compound	symmetry	case	method	remark	vacuum work function [eV]	measured
TaInSe2	P-6m2, no. 187	(11-20) surface plane, 6.8 Å thick film	DFT-PBE	-	4.4	-
Si2CGe	P-4m2, no. 115	(100) surface plane, 5.2 Å thick film	optB88-vdW	doubtful	4.7	-
BaCr2As2	I4/mmm, no. 139	(101) surface plane, 11.8 Å thick film	DFT-PBEsol	not the ground state	4.0	-
MnFe2Co	Cmmm	(010) surface, 3.9 Å film	DFT-PBEsol	doubtful	5.0	-
Ag2InN2I	I-4m2, no. 119	(100) surface plane, 6.4 Å thick film	DFT-PBEsol	-	4.9	-
vacancy-ordered double perovskite Rb2WCl6	Fm-3m, no. 225	(111) surface plane, 22.7 Å thick film	DFT-PBE	-	3.7	-
Hf2V2CN3	C2/m, no. 12	(010) surface plane, 4.6 Å thick film	DFT-PBEsol	-	3.7	-
MnBiInTe4	R3m, no. 160	nanosheet, 1 ML	DFT (LDA)	doubtful	5.2	-
TiPtSi2	Pmc21, no. 26	(010) surface plane, 14.0 Å thick film	DFT-r2SCAN	-	4.8	-
TiSi	Cmmm, no. 65	(100) surface plane, 5.5 Å thick film	DFT-PBE	-	3.9	-
Co3Al8	C2/m, no. 12	(100) surface plane, 4.0 Å thick film	DFT-PBE	-	4.4	-
Ti2Mo5	C2/m, no. 12	(001) surface plane, 13.9 Å thick film	DFT-r2SCAN	-	3.8	-
RhCo	P-6m2	(11-20) surface, 5.2 Å film	DFT-PBEsol	-	4.7	-
omega-phase Ti	-	(0001) surface plane, 7.5 Å thick film	DFT-PBEsol	-	3.8	Ti (hcp, P63/mmc): work function = 4.45 eV ((0001) face)
CoCu2	I4/mmm	(001) surface, 5.5 Å film	DFT-PBEsol	-	4.9	-
C54 TiSi2	-	(100) surface plane, 3.6 Å thick film	DFT-PBEsol	-	3.9	TiSi2 (Fddd): work function = 3.95 eV
IrTe2	C2/m	(010) surface, 8.0 Å film	RPBE	-	4.7	IrTe2 (P-3m1): work function = 5.3 eV (single crystal, (001) face, 298 K, photoemission secondary-electron edge)
Th2Cu	I4/mcm	(101) surface, 6.7 Å film	DFT-r2SCAN	-	3.2	-
Zr3N2	R-3c, no. 167	(0001) surface plane, 5.2 Å thick film	DFT-PBE	-	4.4	-
IrCo2Ni	Pmmm, no. 47	(110) surface plane, 8.4 Å thick film	DFT-r2SCAN	not the ground state	5.1	-
CoFe	-	(110)-oriented slab, roughly 10 angstroms thick	DFT-PBEsol	-	5.0	-
face-centered cubic Al	-	(110) surface plane, 8.5 Å thick film	PBEsol+D3(BJ)	-	3.9	work function = 4.06 eV (fcc, (110) face)
AuGa2	-	(111)-oriented slab, around 14 angstroms thick, outermost gallium swapped out for antimony	r²SCAN+rVV10	-	4.4	-
Ni4GeSi	Pmn21	(100) surface, 5.6 Å film	DFT-PBEsol	-	4.9	-
B1 TiC	-	(001) surface plane, 8.6 Å thick film	DFT-r2SCAN	-	4.5	work function = 3.8 eV ((001) face, experiment quoted from Oshima et al.)
TiNbMo2	Imm2	(010) surface, 8.8 Å film	DFT-PBE	-	4.4	-
AgSe	F-43m, no. 216	(110) surface plane, 14.8 Å thick film	revPBE+D3(BJ)	-	5.8	-
NiSi	Pmmn, no. 59	(010) surface plane, 9.8 Å thick film	DFT-PBEsol	-	5.0	NiSi (Pnma): work function = 4.84 eV (approximate value)
CoAgAl2	-	(110)-oriented slab, thickness ≈ 8 Å, indices referred to the ordered cell, Sn substituted for the outermost Al	DFT-PBE	-	4.2	-
WC-type NbN	-	(11-20) surface plane, 7.4 Å thick film	DFT-PBEsol	-	4.1	NbN (phase not stated): work function = 3.92 eV
ZrWC2	P-6m2, no. 187	(11-20) surface plane, 4.6 Å thick film	DFT-PBEsol	-	3.7	-
hexagonal RhB	-	(10-10) surface plane, 8.7 Å thick film	DFT-PBE	-	4.4	-